Simulation summary

Formula	Space group	System	Method	V/N [Å³ per atom]	experiment
Zn2SnSiBi4	I-4	-	WC	32.8	-
EuNiSn3	I4mm, tetragonal	biaxially strained by -1.6% in the (001) plane	PBEsol	22.8	-
ZnCd3SeTe3	Amm2	-	HSE06	32.0	-
Sn3Ge3Se5Te	P4mm	+1.6% biaxial strain in the (001) plane	SOGGA11	24.7	-
Hf2V3Rh	R-3m	-	SevenNet-0 (machine-learned potential)	16.5	-
NaInS2	I-42d, tetragonal	-	r²SCAN	26.4	NaInS2 (R-3m): volume 20.76 Å³/atom (diffraction)
Au5Ag4Sb	P3m1, trigonal	pressurized to 4 GPa	HSE06	19.9	-
Au8In	I4/mmm	-	PET-OMat-S (machine-learned potential)	18.3	-
ordered Cd0.5Zn0.5Te	Pna2_1, orthorhombic	ε_[001] = -1.2%, uniaxial	bond-order (force field)	30.4	-
Pd2Ag	I4/mmm	-	EAM (force field)	15.4	-
Mg2HfZrN4	P2/m, monoclinic	-	HISS+SOC	11.2	-
TiWIr6	P-6m2, hexagonal	-	r²SCAN	14.4	-